First-principles data

1. tetragonal lead(II) titanate: r2SCAN+D4 cell length a 3.854 Å, unit-cell parameter c 4.357 Å; vs experiment: a = 3.905, c = 4.152 Å (tetragonal, 298 K)
2. Pd2ZrGa (Fm-3m): DFT-PBEsol formation enthalpy -0.75 eV per atom
3. Heusler GaMn₂V: AM05 cell volume per atom 11.7 Å³ per atom; vs experiment: volume 14.15 Å³/atom (diffraction)
4. TaCl4 (C2/m): LAK cell length a 11.889 Å, length of lattice vector b 6.846 Å, unit-cell parameter c 8.183 Å, interaxial angle β 131.57 degrees; vs experiment: a = 11.898, b = 6.775, c = 8.145 Å (diffraction cell quoted from ICSD 402406, on the paper's own axes)